formula & symmetry & case & functional & remark & result & experiment \\
\hline
WRu5Al4 & P4/mmm & - & WC & - & DOS near E_F (about ±0.2 eV) 0.702 states/eV per atom & - \\
CuAu-ordered Ga0.5Al0.5N & - & +2.25% shear strain between [100] and [001] & DD-r2SCANH & - & theoretical energy band gap 4.7 eV & - \\
SrCuO6I & P312 & +1.5% uniaxial strain along [1-100] & HSE06 & - & volume 14 A^3/atom & - \\
MoS3 & Imma & - & PBEsol & - & D_calc 4.298 g/cm^3; mean nearest-neighbour (NN) spacing 2.241 Å; lattice parameter along the a axis 6.765 Å; b 8.049 Å; c 5.452 Å; average distance from the S site to the atoms in its nearest-neighbour shell 2.213 Å & - \\
MoCu4 & I4/mmm & - & PBEsol & - & intrinsic resistivity at 300 K 8 μΩ-cm & - \\
CsRbSeF6 & P3m1 & - & r2SCAN+rVV10 & doubtful: it includes the strain energy of another functional's geometry & enthalpy of formation -2.5 eV/atom & - \\
ordered InTe0.5Se0.5 & P4mm & - & PBEsol & - & bulk modulus K 43 GPa & - \\
AcSCl & F-43m & +1% biaxial strain in the (111) plane, other dimensions held & PET-OMat-S (machine-learned potential) & - & minimum optical phonon frequency ω_min at the Γ point (imaginary modes negative) 134.6 cm^-1 & - \\
TlPN2 & Fd-3m & - & r2SCAN & without LO-TO splitting & highest-frequency Γ mode without LO–TO splitting 1275 cm^-1 & - \\
W2TaSi6 & Fmmm & - & r2SCAN & - & volume 14 A^3/atom & - \\
LaLuV2O8 & I-4m2 & +1% biaxial strain in the (001) plane, other dimensions held & PBEsol & without LO-TO splitting & highest-frequency Γ mode without LO–TO splitting 884 cm^-1 & - \\
IrRu3 & P63/mmc & - & PET-OMAD-S (machine-learned potential) & - & elastic modulus C44 168.8 GPa; highest zone-center phonon frequency of the computed cell 247.5 cm^-1; ΔE_mix vs. P63/mmc Ru and P63/mmc Ir -55.66 meV atom⁻¹; ν_VRH 0.256; longitudinal wave velocity of the polycrystalline aggregate 6.265 km/s; transverse wave speed c_T in a polycrystalline solid 3.586 km/s & - \\
Ba3GeO5 & P-43m & - & BLYP & - & enthalpy of formation -2.5 eV/atom & - \\
SrAg2Al3 & P6/mmm & - & r2SCAN & - & volume 20 A^3/atom & - \\
Mg2PdO4 & Cmmm & - & vdW-DF3-opt1 & - & volume 11 A^3/atom & - \\
InNi2Si2 & I4/mmm & - & PBEsol+DMFT & - & largest lasting magnetic moment of any d shell in the paramagnetic regime 0.041 μ_B; max. d-shell μ_inst 0.979 μ_B; QP mass enhancement 1.131 & - \\
ordered Mg0.5Zn0.5O & R-3m & +1.8% shear strain between [0001] and [11-20] & HSE06 & - & theoretical direct band gap 4.792 eV & Mg0.5Zn0.5O (alloy, P63mc): band gap 4.5 eV (film) \\
BaBe2N2 & I4/mcm & - & LAK & - & volume 14 A^3/atom & - \\
ordered AlP0.4As0.6 & I-4m2 & on the lattice of Ga5P2As3 & r2SCAN & - & mean nearest-neighbour (NN) spacing 2.410 Å; average of the 4 shortest interatomic distances from the Al site 2.416 Å & - \\
Li2RaSiS4 & I-42m & - & PBEsol & - & elastic modulus C13 29.59 GPa; elastic modulus C33 60.17 GPa; elastic modulus C44 18.24 GPa; ν_VRH 0.297; longitudinal wave velocity of the polycrystalline aggregate 4.392 km/s; transverse wave speed c_T in a polycrystalline solid 2.360 km/s & - \\
LiSn2I5 & C2 & - & PBEsol & - & transverse wave speed c_T in a polycrystalline solid 1.252 km/s; elastic Debye temperature θ_D 123.5 K & - \\
TiTaCu & P4/nmm & - & EAM (force field) & - & volume 16 A^3/atom & - \\
Al3GaP2As2 & Amm2 & -0.8% uniaxial strain along [100] & r2SCAN & - & static relative permittivity 10 & - \\
ScNi5Al4 & P4/mmm & - & MACE-MPA-0 (machine-learned potential) & - & enthalpy of formation -0.6 eV/atom & - \\
Pb5SnTe6 & C2/m & +2.25% biaxial strain in the (100) plane & HISS & - & volume 35 A^3/atom & - \\
NbIrP & P-62m & - & PBEsol+DMFT & - & largest lasting magnetic moment of any d shell in the paramagnetic regime 0.185 μ_B; max. d-shell μ_inst 1.739 μ_B; QP mass enhancement 1.107 & - \\
MgZn2SeTe2 & P3m1 & +3.6% uniaxial strain along [0001], other dimensions held & revTPSS & - & E_strain 7.236 meV atom⁻¹; uniaxial stress (tension positive) 2.941 GPa & - \\
Ag2AuIn & P4/mmm & - & PBEsol & - & minimum optical phonon frequency ω_min at the Γ point (imaginary modes negative) 74.76 cm^-1 & - \\
LiAg2Ga3O6 & C2/m & - & SevenNet-l3i5 (machine-learned potential) & - & volume 12 A^3/atom & - \\
Rb2AuH5 & I4mm & - & PET-OMAD-S (machine-learned potential) & - & volume 19 A^3/atom & - \\
HfZrInGa & P4mm & - & r2SCAN & - & D_calc 9.444 g/cm^3; mean nearest-neighbour (NN) spacing 2.938 Å; lattice parameter along the a axis 3.065 Å; c 8.500 Å; average of the 12 shortest interatomic distances from the Hf site 3.038 Å & - \\
Al2Sn2Si2O11 & P-1 & - & rVV10 & - & average electron effective mass 0.48 mₑ & - \\